Computed values

At the PBE level, Pb₄SSe₃ (space group No. 166) shows a calculated smallest direct gap of 0.266 eV.
According to PBE+U, MnCo₃Na₃O₈ (space group No. 166) has a volume of 10 Å³ per atom.
According to HSE06@PBE, SeO₂ (selenious anhydride) (space group No. 26) ((001) plane strained biaxially by +2%) (remark: doubtful: the step to a band edge, which was taken from another method's bands, may not hold here) has a calculated band gap of 4.8 eV.
According to Stillinger-Weber (force field), Hg6S2SeTe3 (space group Cm) (remark: without LO-TO splitting) has a highest zone-center phonon of 332 cm⁻¹.
According to HSE06@PBE, a sheet of HfZrS2Se2 has an electron affinity of 4.9 eV.
At the PBE+U level, Cu2InGaO4 (space group P-3m1) shows a shear modulus (Hill average) of 39.20 GPa, a Young's modulus (Hill average) of 106.6 GPa, an elastic constant C11 of 171.3 GPa, an elastic constant C12 of 78.85 GPa and an elastic constant C13 of 85.53 GPa.
According to GFN1-xTB (tight binding), InAl₃P₄ (space group No. 215) (uniaxial strain ε = +0.5% along [001]) (remark: without LO-TO splitting) has a highest zone-center phonon of 360 cm⁻¹.
According to r²SCAN+rVV10, Te (tellurium) (space group No. 51) has an elastic Debye temperature of 116.2 K. As measured, Te (trigonal, P3121) has a Debye temperature of 153 K.
At the PBE+D3(BJ) level, SbB₅N₆ (space group No. 155) shows a volume of 10 Å³ per atom.
At the r²SCAN level, Sn₄Na₉ (space group No. 63) ((001) plane strained biaxially by +2%) shows a lattice constant a of 5.496 Å, a lattice constant b of 9.530 Å, a lattice constant c of 28.82 Å, a density of 2.999 g/cm³, a mean distance to the nearest neighbour of 3.129 Å and a shortest distance from Na to its first shell of neighbours of 3.130 Å. When Sn4Na9 (Cmcm) is measured, a = 5.42, b = 9.39, c = 29.62 Å (diffraction, on the paper's own axes).
At the PBE level, ZrSc₂O₅ (space group No. 36) shows an electron effective mass of 1.70 electron masses.
According to rSCAN, NiFeMn₂ (space group No. 123) ((100) plane strained biaxially by -2.25%) has a density of states within about 0.2 eV of the Fermi level of 0.616 states/eV per atom, a mean Fermi velocity of 3.897 10⁵ m/s, a spin polarisation near the Fermi level of -57.28 % and a largest spin moment on one atom of 3.413 μB.